Calculated properties

crystal & space group & system & functional & remark & result & observed \\
\hline
ScGe2 & Cmcm & (021) surface & r2SCAN+rVV10 & - & surface energy 1.35 J/m² & - \\
Cu₂Al₃(011̄1) slab & P3̄m1, #164 & - & r2SCAN & - & work function 4.23 eV & - \\
RhSnS & P2₁/c, #14 & - & G0W0@r2SCAN (with r2SCAN's spin-orbit coupling added) & - & calculated least direct gap by G0W0 with spin-orbit coupling 0.81 eV; calculated excess of the least direct gap over the band gap by G0W0 with spin-orbit coupling 0.23 eV & - \\
Fe₃Ga₃Si₂ & P1̄, #2 & - & r2SCAN & - & volume 12.8 Å³ per atom & - \\
Ca₅Al₂Si₃O₁₄ & P1, #1 & neutral oxygen vacancy (V_O), O-rich & r2SCAN & - & formation energy 5.70 eV & - \\
Y4TeS2 & Cmcm & (130) surface & r2SCAN+rVV10 & - & surface energy 0.91 J/m² & - \\
Ca₃AlSb₃ & Pnma, #62 & - & r2SCAN & - & bulk modulus 41 GPa & bulk modulus = 39.1 GPa (polycrystal, 300 K, ultrasonic sound velocities) \\
MgTiGa₂(102) slab & P4/mmm, #123 & - & r2SCAN & - & surface energy 1.08 J/m² & - \\
lithium metasilicate & Cmc2₁, #36 & - & derived from HSE06, and from the study of doping limits (r2SCAN, against HSE06's band edges) & - & span between the two doping limits 5.18 eV & - \\
TaMn₂B₄(112) slab & Immm, #71 & - & r2SCAN & on (112), nearest to B & energy of H2's fragments side by side in r2SCAN -0.94 eV & - \\
Zn₂₄TaV₁₅O₆₄ & Cm, #8 & - & r2SCAN & - & formation energy -2.16 eV per atom & - \\
defect chalcopyrite cadmium thioaluminate & - & neutral sulfur vacancy (V_S) & HSE06 & - & change of the net moment by a vacancy 0.00 μB & - \\
BiSnO2Cl & Cmcm & - & r2SCAN+rVV10 & - & volume 18.0 Å³ per atom & - \\
Zn2Zr3O8 & P63mc & - & HSE06 & - & calculated least direct gap 5.02 eV; calculated band gap with spin-orbit coupling 4.95 eV & - \\
Tl₂HgSiSe₄ & I4̄2m, #121 & - & r2SCAN+rVV10, without spin-orbit coupling, over all directions & - & mean electron effective mass 0.51 electron masses & - \\
La₅C₂I₉ & P1̄, #2 & - & r2SCAN & - & bulk modulus 24 GPa & - \\
double perovskite Ba₂NiMoO₆ & - & - & r2SCAN+U & - & density 6.64 g/cm³; energy above competing phases -23 meV/atom & - \\
Sr3CdS4 & P-43m & - & r2SCAN & - & formation energy -1.76 eV per atom & - \\
Tb₄HgS₂(130) slab & Cmcm, #63 & - & RPBE & - & adsorption energy of N by RPBE -2.32 eV & - \\
CaSb₂Te₄ & R3̄m, #166 & - & the single-layer tool (HSE06, on r2SCAN+rVV10's structure) & - & band gap of a free layer in HSE06 1.39 eV & - \\
La2PdGa3 & Cm & - & r2SCAN & - & formation energy -0.80 eV per atom & - \\
SrNi₂Pt₃(112̄0) slab & P6/mmm, #191 & - & r2SCAN & - & work function 4.05 eV & - \\
LiPd₂Cu & P4/mmm, #123 & - & r2SCAN & - & shear modulus 45 GPa; Young's modulus 121 GPa & - \\
Ag₂₄FeSb₇O₃₂ & P1, #1 & - & HSEsol & the magnetic order is undecided & net magnetic moment 0.05 μB per atom & - \\